Na2CO3 (Cc) | r2SCAN meta-GGA | volume 11 Å³ per atom [measured: Na2CO3 (C2/m): volume = 11.56 Å³/atom (295 K, diffraction)]
Ga$_2$InSe$_3$ (C2/c) | r2SCAN+rVV10 | hole mass in the heaviest direction 1.73 mₑ | holes' distance to the next band at their edge 1.23 eV | electrons' least distance to the next band, among the states near their edge 0.42 eV | holes' least distance to the next band, among the states near their edge 1.03 eV | distance from the electrons' edge to the other spin's 0.00 eV | distance from the holes' edge to the other spin's 0.00 eV